DFT results

We ran DFT-r2SCAN on ScHfAl (P4/nmm) and found that its density of states within about 0.2 eV of the Fermi level is 0.846 states/eV per atom, its Drude plasma energy (mean over directions) is 2.805 eV, its Drude plasma energy (in the basal plane) is 3.048 eV, its Drude plasma energy (along c) is 2.243 eV, its resistivity times mean free path, ρλ (mean over directions) is 18.36 10⁻¹⁶ Ω m² and its resistivity times mean free path, ρλ (in the basal plane) is 16.33 10⁻¹⁶ Ω m².

We ran DFT-HSE06 on ordered CdGeAs0.5P1.5 (C2) and found that its volume is 23.2 Å³/atom.

We ran PBEsol+DMFT on FePtNi2 (F222) and found that its largest lasting moment of a d shell in the paramagnet is 2.623 μB and its largest instantaneous moment of a d shell is 2.832 μB.

We ran LAK on Heusler TaNi2Al (on the lattice of HfNi2Al) and found that its density of states within about 0.2 eV of the Fermi level is 0.591 states/eV per atom, its mean Fermi velocity is 3.573 10⁵ m/s and its largest spin moment on one atom is 0.000 μB.

We ran MACE-MPA-0 (machine-learned potential) on Sr3CaS3O (P4/mmm) and found that its shear modulus (Hill average) is 36.34 GPa, its Young's modulus (Hill average) is 88.85 GPa, its highest zone-centre vibration of the computed cell is 246.3 cm⁻¹, its Poisson's ratio (Hill average) is 0.222, its longitudinal speed of sound in a polycrystal is 5.400 km/s and its transverse speed of sound in a polycrystal is 3.226 km/s.

We ran DFT-HSE06 on TiNi2Pt2 (C2/m) and found that its calculated band gap is 0.00 eV.

When BaPdAgSnGe (Imm2) is calculated with MS-PBEl, the volume is 23.9 Å³/atom.

We ran revTPSS on YCo3B2 (P6/mmm) and found that its density of states within about 0.2 eV of the Fermi level is 0.568 states/eV per atom.

We ran DFT-HSE06 on Sr6S5Te (C2/m) and found that its calculated band gap is 3.09 eV.

When Cd3PClI2 (Pm) is calculated with HSE12s, the calculated smallest direct gap is 2.049 eV.

When VCu3 (Pm-3m) is calculated with DFT-PBEsol, the density of states within about 0.2 eV of the Fermi level is 0.689 states/eV per atom, the mean Fermi velocity is 3.330 10⁵ m/s, the spin polarisation near the Fermi level is -14.79 %, the shear modulus (Hill average) is 51.32 GPa, the Young's modulus (Hill average) is 138.6 GPa and the elastic constant C11 is 188.8 GPa.

We ran DFT (LDA) on Al3P2As (Imm2) (-1.6% biaxial strain in the (001) plane) and found that its volume is 20.6 Å³/atom.

We ran PET-OMat-S (machine-learned potential) on ordered Hf0.5Ti1.5C (Pm) and found that its formation energy is -0.66 eV/atom.

When Ti3SnO8 (C222) is calculated with DFT-r2SCAN, the density is 4.470 g/cm³, the mean distance to the nearest neighbour is 1.944 Å, the lattice constant a is 5.405 Å, the lattice constant b is 9.921 Å, the lattice constant c is 5.408 Å and the mean distance from Ti to its 6 nearest neighbours is 1.966 Å.

When SrAg2Te2 (P-3m1) is calculated with WC, the volume is 28.0 Å³/atom.

When AlN (Fm-3m) (-3% biaxial strain in the (110) plane) is calculated with GW (G₀W₀@LDA), the calculated smallest direct gap is 7.865 eV. When AlN (F-43m) is measured, the smallest direct gap is 5.93 eV (film, spectroscopic ellipsometry).